Computed values

r²SCAN gives Hf6P2S (C2/m) a Hf-5d N(EF) per eV per Hf atom of 0.73, a P-3p N(EF) per eV per P atom of 0.079 and a S-3p N(EF) per eV per S atom of 0.054. r2SCAN+rVV10 gives K2InI3 (Immm) a mean Bader atomic volume of potassium of 22.7 Å³, a mean Bader atomic volume of indium of 33.3 Å³ and a mean Bader atomic volume of iodine of 58.6 Å³. r²SCAN predicts that orthorhombic La₃Ge₂Cl (Immm) has a ⟨q_Bader⟩(La) of 1.53 e, a ⟨q_Bader⟩(Ge) of -1.85 e and a ⟨q_Bader⟩(Cl) of -0.90 e. r2SCAN+rVV10 gives Rb3P11 (Pbcn) a P–P nearest-neighbor distance of 2.16 Å and a Rb–P nearest-neighbor distance of 3.40 Å. r²SCAN predicts that orthorhombic Ce₂Ni₃Si₅ (Ibam) has a G of 83.1 GPa, a Young's modulus of elasticity of 205 GPa, a Poisson's ratio ν of 0.23, a volumetric mass density of 6.34 g/cm^3, a bulk modulus −V(∂P/∂V) of 127 GPa and a universal elastic anisotropy index of 0.22. r2SCAN+rVV10 predicts that rhombohedral FrRbI₂ (R-3m) has a computed minimum direct band gap of 4.17 eV, a computed SOC-corrected band gap of 3.84 eV and a computed min. direct gap (incl. SOC) of 3.84 eV. r²SCAN predicts that triclinic KPbHF₆ (P1) has an electron mass 18° off the a-axis of 0.99 m₀, a me* (12° from [11−1]) of 1.2 m₀ and a me* (11° from [011]) of 1.3 m₀. r2SCAN+rVV10 predicts that CeS3 (Cmcm) has a ⟨q_Bader⟩(Ce) of 1.92 e and a ⟨q_Bader⟩(S) of -0.64 e. r²SCAN predicts that tetragonal Ba₂Pd (I4₁/amd) has a maximum ρλ over the transport axes of 50.3 ×10⁻¹⁶ Ω m². r2SCAN+rVV10 gives orthorhombic Ba₃BiN₂ (Cmcm) a magnetic moment of 0.00 μB/atom. r²SCAN predicts that monoclinic K₃AgF₆ (P2₁/c) has an E_f of -2.34 eV per atom. r²SCAN gives orthorhombic La₆Pd₂Sn (Immm) a mean Bader atomic volume of lanthanum of 30.0 Å³, a mean Bader atomic volume of palladium of 29.2 Å³ and a mean Bader atomic volume of tin of 45.3 Å³. r2SCAN+U predicts that orthorhombic CrSnF₅ (Immm) has an occupation n_3d per Cr atom of 3.9, an occupied Cr 3d band center relative to the valence band maximum of -2.76 eV, an occupation n_5s per Sn atom of 1.9, an occupied Sn 5s band center relative to the valence band maximum of -3.38 eV, an occupation n_5p per Sn atom of 0.6 and an occupied Sn 5p band center relative to the valence band maximum of -5.21 eV. HSE predicts that monoclinic RbNaZn₂Br₆ (C2/c) has a computed minimum direct band gap of 4.69 eV and a computed SOC-corrected band gap of 4.61 eV. r2SCAN shifted to the HSE06 gap + spin-orbit coupling predicts that tetragonal Cs₂PoBr₄Cl₂ (I4/mmm) has a computed onset–gap separation (E_onset − E_gap) of 0.24 eV, an E_onset (direct absorption, α = 10/μm) of 2.80 eV, a direct optical absorption coefficient α at λ = 589 nm of 0.00 per μm and an ideal PCE at 0.5 μm absorber thickness (direct transitions only) of 8.1 %. r²SCAN gives tetragonal LaNiP₂ (I-4m2) an unscreened Drude plasma energy of 4.01 eV, a minimum Drude plasma frequency over polarization directions of 3.81 eV, a lowest-energy plasmon of 15.93 eV, a solar absorptance at zero transmittance of 54 %, a fraction of daylight transmitted by a 10-nm-thick film of 37 % and a hyperbolic bandwidth of 0.00 eV. r²SCAN gives cubic W₆Co₆C (Fd-3m) a mean Bader atomic volume of tungsten of 14.7 Å³, a mean Bader atomic volume of cobalt of 10.6 Å³ and a mean Bader atomic volume of carbon of 9.6 Å³. r²SCAN gives monoclinic KLa₅V₂O₁₃ (C2/m) a ⟨q_Bader⟩(K) of 0.84 e, a ⟨q_Bader⟩(La) of 2.17 e, a ⟨q_Bader⟩(V) of 2.21 e and a ⟨q_Bader⟩(O) of -1.24 e. r²SCAN gives monoclinic CeCoC₂ (Cc) a volume scaling exponent of the magnetic moment of 2.64 and a bulk modulus −V(∂P/∂V) of 148 GPa. r2SCAN+rVV10 gives tetragonal CsSH (I4/m) a H–S nearest-neighbor distance of 1.36 Å and a Cs–S nearest-neighbor distance of 3.62 Å. r²SCAN predicts that Rb2Na(O2)4 (C2/m) has an O-2p N(EF) per eV per O atom of 0.42. r2SCAN+U+rVV10 predicts that rhombohedral HgMnBr₄ (R-3m) has an in-plane (ab) electron effective mass of 0.44 m₀ and an effective electron mass in the c direction of 0.67 m₀. r²SCAN predicts that La3RuPd2 (P4/mmm) has a hyperbolic bandwidth of 0.00 eV and an average interband ε₂ between 800 and 2500 nm of 31. r2SCAN+U shifted to the HSE06 gap predicts that Ag3MnO4 (C2/c) has a RI (long-wavelength limit) of 2.59, an optical dielectric constant of 6.73, a refractive index n (λ = 589 nm) of 2.91, a static electronic birefringence of 0.113, a birefringence at 589 nm of 0.229 and an E_onset (direct absorption, α = 1/μm) of 1.61 eV. r2SCAN+U predicts that calcite-type FeBO₃ has a ⟨q_Bader⟩(Fe) of 2.01 e, a ⟨q_Bader⟩(B) of 2.42 e and a ⟨q_Bader⟩(O) of -1.48 e. r²SCAN predicts that orthorhombic LaCuZn₂Al (Imm2) has an unscreened Drude plasma energy of 4.86 eV, a minimum Drude plasma frequency over polarization directions of 4.23 eV, a lowest-energy plasmon of 12.89 eV, a localised surface plasmon Q factor (−ε1/ε2) for 633 nm light of 0.09, a solar absorptance at zero transmittance of 37 % and a fraction of daylight transmitted by a 10-nm-thick film of 26 %. r²SCAN gives monoclinic Mg₃Si₂As₄ (C2/c) an electron m* (∥ b) of 0.17 m₀, an electron eff. mass (6° off the (100) normal) of 0.31 m₀ and an electron effective mass at 6° from the c axis of 0.36 m₀. r2SCAN+rVV10 shifted to the HSE06 gap predicts that trigonal RbPuSnI₆ (P312) has an ordinary refractive index at 589 nm of 2.11 and a refractive index for 589 nm light polarised parallel to the c-axis of 2.04. r²SCAN predicts that monoclinic Ca₈PdAu₂ (C2/m) has a hyperbolic bandwidth of 0.00 eV and an average interband ε₂ between 800 and 2500 nm of 27. r²SCAN gives Ca2CoRh2Ir2B4 (Fmmm) an interband imaginary permittivity ε″ at 3 eV of 12 and an interband imaginary permittivity ε″ at 5 eV of 7.3. r2SCAN+rVV10 predicts that triclinic C₁₀H₂₄Cl₄CuN₄S₂ (P-1) has a bulk elastic modulus of 17 GPa. r2SCAN+U predicts that MgMn2O4 (Cm) has a mean atomic volume of 10.7 Å³ per atom. Experiment gives MgMn2O4 (I41/amd) a volume of 10.88 Å³/atom (diffraction).